HfTiO4 (P4/mmm) was studied in DFT (r2SCAN), where its lattice constant a equals 3.484 Å, its unit-cell parameter c equals 4.926 Å, its calculated density equals 8.063 g cm⁻³ and its ⟨dNN⟩ equals 2.120 Å. In experiments on HfTiO4 (Pbcn), the density is 7.21 g/cm³.

AlGaInP3 (Imm2, No. 44) (-1% biaxial strain in the (001) plane) was studied in DFT (PBE), where its lattice constant a equals 3.950 Å, its cell length b equals 3.956 Å, its unit-cell parameter c equals 17.16 Å, its calculated density equals 3.770 g cm⁻³, its ⟨dNN⟩ equals 2.413 Å and its shortest center-to-vertex distance in the Al coordination polyhedron equals 2.383 Å.

Within DFT (PBE), Ge2SiSn (P3m1, No. 156) is found to have a lattice constant a of 4.172 Å, a unit-cell parameter c of 13.72 Å, a calculated density of 4.690 g cm⁻³, a ⟨dNN⟩ of 2.503 Å, a shortest center-to-vertex distance in the Ge coordination polyhedron of 2.437 Å and a distance from Ge to its farthest first-shell neighbor of 2.683 Å.

WC-type MoN was studied in DFT (PBEsol), where its lattice constant a equals 2.846 Å, its unit-cell parameter c equals 2.827 Å, its calculated density equals 9.207 g cm⁻³ and its ⟨dNN⟩ equals 2.168 Å. Experiment gives it a = 2.87, c = 2.81 Å (Bh). Experiment gives MoN (hexagonal) a density of 9.18 g/cm³ (theoretical density).

O4TiV (Pc, No. 7) was studied in DFT (PBE), where its lattice constant a equals 5.493 Å, its cell length b equals 4.610 Å, its unit-cell parameter c equals 5.460 Å, its calculated density equals 4.315 g cm⁻³, its ⟨dNN⟩ equals 1.853 Å and its conventional unit-cell parameter β equals 115.0 deg.

Within PBE+U, Cr3Li2O8W (Cmc21, No. 36) is found to have a lattice constant a of 5.975 Å, a cell length b of 10.23 Å and a unit-cell parameter c of 9.675 Å.

Within DFT (PBEsol), Pt2SnTaTe8 (P2/m, No. 10) is found to have a lattice constant a of 5.645 Å, a cell length b of 8.204 Å, a unit-cell parameter c of 6.952 Å, a calculated density of 8.823 g cm⁻³, a ⟨dNN⟩ of 2.747 Å and a conventional unit-cell parameter β of 90.22 deg.

GaNiS7Sm3 (P63, No. 173) was studied in DFT (PBE), where its lattice constant a equals 9.744 Å and its unit-cell parameter c equals 6.218 Å. When it is measured, a = 9.68 Å (powder XRD).

LiNaNb2O6 (R3, No. 146) (at 3 GPa) was studied in DFT (PBEsol), where its lattice constant a equals 5.287 Å, its unit-cell parameter c equals 13.69 Å, its calculated density equals 4.686 g cm⁻³, its ⟨dNN⟩ equals 1.949 Å, its shortest center-to-vertex distance in the Nb coordination polyhedron equals 1.881 Å and its distance from Nb to its farthest first-shell neighbor equals 2.094 Å.

Within PBE+D3(BJ), BiSb3Te6 (R3m, No. 160) (-1.2% uniaxial strain along [1-100]) is found to have a lattice constant a of 4.265 Å, a unit-cell parameter c of 60.23 Å, a calculated density of 6.983 g cm⁻³, a ⟨dNN⟩ of 3.039 Å, a shortest center-to-vertex distance in the Sb coordination polyhedron of 2.998 Å and a distance from Sb to its farthest first-shell neighbor of 3.152 Å.

RhTe2 (Pnnm, No. 58) (+0.5% uniaxial strain along [010]) was studied in DFT (PBEsol), where its lattice constant a equals 5.382 Å, its cell length b equals 6.433 Å, its unit-cell parameter c equals 4.068 Å, its calculated density equals 8.444 g cm⁻³, its ⟨dNN⟩ equals 2.645 Å and its shortest center-to-vertex distance in the Te coordination polyhedron equals 2.645 Å. Measurements on unstrained RhTe2 (pyrite, Pa-3) find a density of 8.89 g/cm³ (polycrystal, X-ray density from lattice parameter).

Fe6NiPt (P4/mmm, No. 123) was studied in DFT (PBEsol), where its lattice constant a equals 3.896 Å, its calculated density equals 10.27 g cm⁻³ and its ⟨dNN⟩ equals 2.476 Å.

Cd3MgO8Zn4 (Pm, No. 6) (+0.75% uniaxial strain along [001]) was studied in DFT (PBEsol), where its lattice constant a equals 5.805 Å, its cell length b equals 3.339 Å, its unit-cell parameter c equals 11.07 Å, its calculated density equals 5.811 g cm⁻³, its ⟨dNN⟩ equals 2.016 Å and its shortest center-to-vertex distance in the O coordination polyhedron equals 1.946 Å.

Within DFT (PBE), Cd3Zn2O5 (R-3m) (+1% uniaxial strain along [0001]) is found to have a lattice constant a of 3.226 Å, a unit-cell parameter c of 40.52 Å, a calculated density of 7.474 g cm⁻³, a ⟨dNN⟩ of 2.268 Å, a shortest center-to-vertex distance in the Cd coordination polyhedron of 2.357 Å and a distance from Cd to its farthest first-shell neighbor of 2.375 Å.

Within rev-vdW-DF2, PdPtSe3Te (Pc, No. 7) is found to have a lattice constant a of 7.489 Å, a cell length b of 5.964 Å, a unit-cell parameter c of 6.096 Å, a calculated density of 8.124 g cm⁻³, a ⟨dNN⟩ of 2.491 Å and a conventional unit-cell parameter β of 90.47 deg.

GeMg2O6Si (Cc, No. 9) was studied in DFT (PBEsol), where its lattice constant a equals 10.31 Å, its cell length b equals 8.856 Å, its unit-cell parameter c equals 5.410 Å, its calculated density equals 3.573 g cm⁻³, its ⟨dNN⟩ equals 1.747 Å and its conventional unit-cell parameter β equals 112.6 deg.